Simulation summary

SrScFe4Ge4 [C2/m, monoclinic] by MACE-MPA-0 (machine-learned potential) → formation energy per atom -0.29 eV per atom
CuO2 [I41/amd] by r2SCAN+D3(BJ) → V/N 10.5 Å^3/atom; vs expt.: CuO2 (Fmmm): volume = 18.93 Å³/atom (diffraction)
trigonal barium disilicide [P-3m1, trigonal], +1.6% [11-20] uniaxial strain, lateral dimensions fixed by vdW-DF3-opt1 → N(E) within ~0.2 eV of EF 0.328 states/eV per atom, avg. Fermi velocity vF 5.557 10⁵ m/s
sodium peroxide [P63/mmc, hexagonal] by GLLB-SC (remark: doubtful) → reciprocal of the direction-averaged inverse hole effective mass 3.397 m0
Hf2Co6C [Fm-3m] by WC (remark: doubtful: the run may have ended in a false, metastable or unconverged electronic or spin state) → magnetic moment per atom 0.00 μ_B/atom
C8H6I2N2 [Pca21, orthorhombic] by rVV10 → reciprocal of the direction-averaged inverse hole effective mass 1.931 m0, Hill shear modulus 4.35 GPa, VRH Young's modulus 11.58 GPa, Poisson's ratio νH in the Hill approximation 0.331
niobium pentafluoride [P4/n, tetragonal], pressurized to 3 GPa by vdW-DF → V/N 13.1 Å^3/atom; vs expt.: NbF5 (C2/m) at ambient pressure: volume = 14.72 Å³/atom (diffraction)
Y4Rh2Co2BC [I4/mmm], -1.5% uniaxial strain along [001] by DFT-HSE06 → N(E) within ~0.2 eV of EF 0.302 states/eV per atom, spin polarisation near the Fermi level -0.15 %, maximum spin magnetic moment on a single atom 1.439 μ_B
Zr3TaAl2C2 [P-3m1, trigonal] by DFT-r2SCAN → N(E) within ~0.4 eV of EF 0.360 states/eV per atom
Cd3PCl3 [Pm], on the lattice of Cd3AsCl3 by PET-OMat-S (machine-learned potential) → Hill shear modulus 8.30 GPa, VRH Young's modulus 21.44 GPa, Poisson's ratio νH in the Hill approximation 0.292, longitudinal sound speed in the polycrystalline material 2.909 km s⁻¹, polycrystalline shear wave velocity 1.577 km s⁻¹, Debye characteristic temperature from elastic data 162.1 K
GeSc2S4 [Fmmm] by DFT-r2SCAN → theoretical density 3.429 g/cc, average nearest-neighbour interatomic distance 2.570 Å
Ta2Co3Si [P63/mmc, hexagonal] by MACE-MPA-0 (machine-learned potential) → formation energy per atom -0.50 eV per atom
NiAs-type IrSn [P63/mmc], at 3 GPa by r2SCAN+rVV10 → N(E) within ~0.2 eV of EF 0.356 states/eV per atom, avg. Fermi velocity vF 8.531 10⁵ m/s
CrRhNi2 [I-4m2] by PBEsol+DMFT → maximum PM-phase persistent d-shell moment 1.356 μ_B, maximum instantaneous local moment of a d shell 2.483 μ_B, mass enhancement factor 2.082
CoNi5Si6 [Pmm2] by WC → V/N 11.3 Å^3/atom
ordered ZnS0.2Se0.6Te0.2 [R3m, rhombohedral] by PET-OMat-S (machine-learned potential) → formation energy per atom -0.36 eV per atom
Y2RePt3Si4 [P-4m2, tetragonal], (001) plane strained biaxially by +4.5% by DFT-PBEsol → V/N 17.6 Å^3/atom
CsFe2Sb2 [I4/mmm, tetragonal] by PBEsol+DMFT → maximum PM-phase persistent d-shell moment 1.821 μ_B, maximum instantaneous local moment of a d shell 2.335 μ_B
Sn2Si7C [R3m, rhombohedral] by TASK → N(E) within ~0.2 eV of EF 0.060 states/eV per atom
MnRuRhGe [F-43m, cubic], (001) plane strained biaxially by -1% by DFT (LDA) → magnetic moment per atom 1.00 μ_B/atom
Sc6In2CN [P4/mmm, tetragonal], applied [110]–[001] shear of +0.75% by optPBE-vdW → N(E) within ~0.2 eV of EF 0.395 states/eV per atom
CoAlGe [Pnma] by DFT-PBEsol → formation energy per atom -0.37 eV per atom
Ag2TeCl6 [R-3, rhombohedral], (11-20) plane strained biaxially by +1% by rev-vdW-DF2 → calculated bandgap energy 2.28 eV
HgSbAs [C2/m, monoclinic] by SevenNet-0 (machine-learned potential) (remark: doubtful: it includes the strain energy of another functional's geometry) → E − E(R3m) 27.58 meV/atom